{"compound": "K₂FeO₃", "space_group": "P2₁/c", "method": "DFT-r2SCAN", "volume [Å³ per atom]": 15}
{"compound": "NaTiO2F", "space_group": "Pnma", "method": "DFT-r2SCAN", "total magnetic moment per atom [Bohr magnetons per atom]": 0.0}
{"compound": "TlAgCu₂S₂", "space_group": "C2/m", "method": "DFT-HSE06", "calculated smallest direct gap [eV]": 1.12}
{"compound": "Na₂PbI₄", "space_group": "I4/mmm", "method": "r2SCAN+rVV10", "volume [Å³ per atom]": 38}
{"compound": "caesium sulphide", "space_group": "Pbca", "method": "DFT-HSE06", "calculated smallest direct gap [eV]": 2.98}
{"compound": "CaBeF4", "space_group": "Cmcm", "method": "DFT-PBE", "mass per unit volume [g/cm³]": 2.77, "signed distance to the hull of all other phases (positive above) [meV atom⁻¹]": 14, "E_coh [eV per atom]": 5.31}
{"compound": "Tl₃Bi₂O₄Br₃", "space_group": "P4/mmm", "method": "r2SCAN+rVV10", "total magnetic moment per atom [Bohr magnetons per atom]": 0.0}
{"compound": "Li₂Co₃Mn₅Se₁₀", "space_group": "C222", "method": "DFT-r2SCAN", "enthalpy of formation [eV per atom]": -0.7}
{"compound": "Cs2GaH3", "space_group": "Cmcm", "method": "HSEsol", "total magnetic moment per atom [Bohr magnetons per atom]": 0.0}
{"compound": "ZnAl2SnN4", "space_group": "I-4", "method": "r2SCANh", "calculated smallest direct gap [eV]": 2.97, "mass per unit volume [g/cm³]": 5.20, "signed distance to the hull of all other phases (positive above) [meV atom⁻¹]": 15}
{"compound": "CsCu₂Cl₃", "space_group": "Cmcm", "method": "r2SCAN+rVV10", "total magnetic moment per atom [Bohr magnetons per atom]": 0.0}
{"compound": "GeO2", "space_group": "I41/amd", "system": "no spin", "observed": "GeO2 (P42/mnm): volume = 9.26 Å³/atom (diffraction)", "method": "r2SCAN+U", "volume [Å³ per atom]": 10}
{"compound": "Ni₃Si₂P₂", "space_group": "C2/m", "method": "DFT-PBE", "mass per unit volume [g/cm³]": 5.38, "signed distance to the hull of all other phases (positive above) [meV atom⁻¹]": 76, "E_coh [eV per atom]": 4.72, "electronic DOS g(EF) [per eV per atom]": 0.36}
{"compound": "MgTiH6", "space_group": "R-3m", "method": "DFT-PBE", "volume [Å³ per atom]": 6}
{"compound": "K₄CuAs₂", "space_group": "R-3m", "method": "DFT-PBE", "volume [Å³ per atom]": 36}
{"compound": "HoMg", "space_group": "Pm-3m", "method": "DFT-r2SCAN", "remark": "4f moments left out", "total magnetic moment per atom [Bohr magnetons per atom]": 0.0}